Within PW91, ScGaN2 (space group P4/mmm) (on the lattice of ScAlN2) is found to have a bulk modulus B0 of 260 GPa. In experiments on Se (P3121), the bulk modulus is 9.1 GPa (hexagonal, 298 K). Within r2SCAN meta-GGA, trigonal Se (space group P3121) is found to have a bulk modulus B0 of 14 GPa. Within MACE-MPA-0+D3(BJ) (machine-learned potential), LuInSi2O7 (space group C2) is found to have a bulk modulus B0 of 150 GPa. Within MACE-MPA-0 (machine-learned potential), Zn5S2SeTe2 (space group R3m) is found to have a bulk modulus B0 of 49 GPa. When Si (Ia-3) is measured, the bulk modulus is 117 GPa (Si-III (bc8), pressure derivative fixed at 5, compression). Si (space group Ia-3) was studied in MACE-MPA-0 (machine-learned potential), where its bulk modulus B0 equals 67 GPa. Within revPBE, MgSnP2 (space group P3m1) is found to have a bulk modulus B0 of 48 GPa. Within SevenNet-0 (machine-learned potential), LiCoGa2 (space group Fm-3m) is found to have a bulk modulus B0 of 105 GPa. Sn13Si3 (space group P3m1) was studied in MACE-MPA-0 (machine-learned potential), where its bulk modulus B0 equals 45 GPa. Mg2Hg2S3Se (space group R3m) was studied in MACE-MPA-0 (machine-learned potential), where its bulk modulus B0 equals 50 GPa. Rb3Cl2Br (space group P-3m1) was studied in GGA-PBE, where its bulk modulus B0 equals 15 GPa. When SrZrO3 (Pnma) at ambient pressure is measured, the bulk modulus is 157 GPa (powder, quoted from McKnight et al. and Knight and Bull). Within BLYP, SrZrO3 (space group Pm-3m) (at 5 GPa) is found to have a bulk modulus B0 of 167 GPa. Within optB88-vdW, SnSSe (space group P3m1) (on the lattice of GeSSe) is found to have a bulk modulus B0 of 69 GPa.